Crystal & Space group & System & experimental value & Functional & Remark & Theoretical direct band gap [eV] \\
\hline
ZnCdS₂ & P3m1 & - & - & PBE0@PBE & - & 2.913 \\
Sn₂ZnGeO₄ & Cm & (100) in-plane biaxial strain of -2.4% & - & HSE06@PBE & - & 2.693 \\
silicon(IV) oxide (SiO₂) & P6₂22 & - & SiO2 (P42/mnm): optical gap 8.75 eV (single crystal, 290 K, optical absorption threshold) & HSE06@PBE & - & 7.728 \\
SnTiS₃Se & P3m1 & (0001) biaxial strain, ε∥ = +2.4%, ε⊥ = 0 & - & LDA (VWN) & doubtful: the gap is so narrow that the bands may be crossed or inverted & 0.232 \\